DFT results

tetragonal Ti<sub>2</sub>MoNbC<sub>4</sub> in P4mm, #99 by r2SCAN → density of states within about 0.2 eV of the Fermi energy 0.347 states/eV per atom
orthorhombic ZrRuPtZn in Pmmm, #47 by WC → density of states within about 0.2 eV of the Fermi energy 0.176 states/eV per atom, average electron speed at the Fermi level 5.512 10⁵ m/s
tetragonal Fe<sub>2</sub>CoGe in P4/mmm, #123, +0.5% (100) biaxial strain by optB88-vdW → density of states within about 0.2 eV of the Fermi energy 0.955 states/eV per atom, average electron speed at the Fermi level 1.848 10⁵ m/s, electron spin polarization in an energy window around E<sub>F</sub> -70.70 %, largest local spin magnetic moment μ<sub>spin</sub> 2.324 μB
hexagonal Mo<sub>4</sub>AlSiN<sub>2</sub> in P-6m2, #187, at the lattice parameters of Ti<sub>4</sub>AlSiN<sub>2</sub> by PBEsol → density of states within about 0.2 eV of the Fermi energy 0.891 states/eV per atom
C3Si7 in R3m by MS-B86bl → density of states within about 0.2 eV of the Fermi energy 0.237 states/eV per atom
orthorhombic SnSi<sub>2</sub> in Imma, #74, at 0.5 GPa by mBEEF → density of states within about 0.2 eV of the Fermi energy 0.061 states/eV per atom
monoclinic TiVS<sub>4</sub> in P2/m, #10 by BEEF-vdW (remark: doubtful: it relaxed to a cell whose proportions differ from the given one's by over 8%) → density of states within about 0.2 eV of the Fermi energy 0.461 states/eV per atom, electron spin polarization in an energy window around E<sub>F</sub> 77.72 %, largest local spin magnetic moment μ<sub>spin</sub> 1.006 μB
tetragonal BaMgAl in I4/mmm, #139, uniaxially strained by -2% along [110] by HSEsol → density of states within about 0.2 eV of the Fermi energy 0.545 states/eV per atom, energy relative to the unstrained structure 1.824 meV atom⁻¹, uniaxial stress σ (positive in tension) -1.020 GPa
hexagonal ordered Mo<sub>0.75</sub>W<sub>0.25</sub>N in P-6m2, #187, uniaxially strained by +1.6% along [11-20] by HSE06 → density of states within about 0.2 eV of the Fermi energy 0.377 states/eV per atom, energy relative to the unstrained structure 4.419 meV atom⁻¹, uniaxial stress σ (positive in tension) 8.733 GPa
tetragonal Ti<sub>2</sub>CuGe in P4/mmm, #123, under biaxial strain of +1% in the (001) plane, other dimensions fixed by HSE06 → density of states within about 0.2 eV of the Fermi energy 0.686 states/eV per atom, average electron speed at the Fermi level 3.389 10⁵ m/s, energy relative to the unstrained structure 2.798 meV atom⁻¹, mean biaxial stress (tension positive) 2.851 GPa
SrRuO3 in I4/mcm, -1% biaxial strain in the (110) plane by PBEsol → density of states within about 0.2 eV of the Fermi energy 0.559 states/eV per atom, electron spin polarization in an energy window around E<sub>F</sub> -16.09 %, largest local spin magnetic moment μ<sub>spin</sub> 0.890 μB, energy relative to the unstrained structure 3.015 meV atom⁻¹, mean biaxial stress (tension positive) -3.724 GPa [experiment: SrRuO3 (Pnma): ordered moment = 1.4 μB (for Ru, at a low temperature, by neutron diffraction, on a powder)]
tetragonal RuSn<sub>2</sub> in I4/mcm, #140, under biaxial strain of +2% in the (110) plane, other dimensions fixed by r2SCAN → density of states within about 0.2 eV of the Fermi energy 0.616 states/eV per atom, energy relative to the unstrained structure 14.15 meV atom⁻¹, mean biaxial stress (tension positive) 5.425 GPa
trigonal LaInAlGe<sub>2</sub> in P3m1, #156 by rVV10+U+SOC → density of states within about 0.2 eV of the Fermi energy 0.388 states/eV per atom
CdNbCu4 in F-43m by WC → density of states within about 0.2 eV of the Fermi energy 0.917 states/eV per atom
trigonal NbMoSe<sub>3</sub>Te in P3m1, #156, -2% (0001) biaxial strain by r2SCAN+D3(BJ) → density of states within about 0.2 eV of the Fermi energy 0.524 states/eV per atom, energy relative to the unstrained structure 11.07 meV atom⁻¹, mean biaxial stress (tension positive) -4.055 GPa
rhombohedral AgCu in R-3m, #166 by WC → density of states within about 0.2 eV of the Fermi energy 0.280 states/eV per atom, average electron speed at the Fermi level 12.53 10⁵ m/s, intraband plasma frequency ω<sub>p</sub> (isotropic average) 8.995 eV, intraband plasma energy for polarisation parallel to the basal plane 9.039 eV, ω<sub>p</sub> ∥ c 8.906 eV, (ρλ)_avg over directions 7.733 10⁻¹⁶ Ω m²